Calculated properties

## Ag3PS4 in Pmn2_1, biaxial ε_∥ = +3.6%, (001) plane
r²SCAN results
volume: 22 Å³/atom
expt.: unstrained Ag3PS4 (Pmn21): volume = 21.32 Å³/atom (diffraction)